First-principles data

1. BiTeCl (P63mc), +1% biaxial strain in the (0001) plane: GW (G₀W₀@LDA) computed Eg^dir 1.649 eV; vs experiment: unstrained BiTeCl (polar hexagonal layered, P63mc): band gap = 0.7 eV (optical spectroscopy)
2. TaNbRu6 (P4/mmm): PBEsol (remark: without LO-TO splitting) highest-frequency Γ mode without LO–TO splitting 211 cm^-1
3. HfSiC2 (P3m1), -1% (11-20) biaxial strain: PBE (remark: without LO-TO splitting) highest-frequency Γ mode without LO–TO splitting 854 cm^-1
4. SnZrN2 (Ima2): PET-MAD-S 1.6 (machine-learned potential) heat of formation -0.83 eV per atom